Calculated properties

| Crystal | Symmetry | System | lab value | Functional | Remark | Volume per atom [A^3/atom] |
|---|---|---|---|---|---|---|
| ordered Hf₀.₇₅Ti₀.₂₅N | R3̄m, #166 | under biaxial strain of +2% in the (0001) plane | - | DFT-PBEsol | - | 11.1 |
| Ru₃VO₆ | R3, #146 | - | - | DFT-PBE | doubtful | 10.4 |
| chalcopyrite AgGaTe₂ | - | - | volume = 29.51 Å³/atom (diffraction) | DFT-r2SCAN | - | 30.6 |
| MgZr₃ | Pm3̄m, #221 | - | - | CHGNet 0.3.0 (machine-learned potential) | - | 22.6 |
| LaYO₃ | P3m1, #156 | - | - | DFT-r2SCAN | - | 15.0 |
| Bi₂Zn | I4/mmm, #139 | - | - | DFT (LDA) | - | 25.0 |
| RuIn₃ | P4₂/mnm, #136 | uniaxially strained by -1.5% along [110] | - | SevenNet-l3i5 (machine-learned potential) | - | 23.1 |
| Li₂AgPb | F4̄3m, #216 | - | volume = 18.61 Å³/atom (diffraction) | PBEsol+D3(BJ) | - | 17.1 |